DFT results

Nd₃Te₄ (I-43d)
functional: vdW-DF-cx
a-axis length: 9.418 Å
experiment: a = 9.43 Å (diffraction)

KVO3 (Pbcm)
functional: r²SCAN+D3
calculated direct band gap: 3.45 eV
experiment: band gap 3.1 eV (powder, 295 K, diffuse reflectance)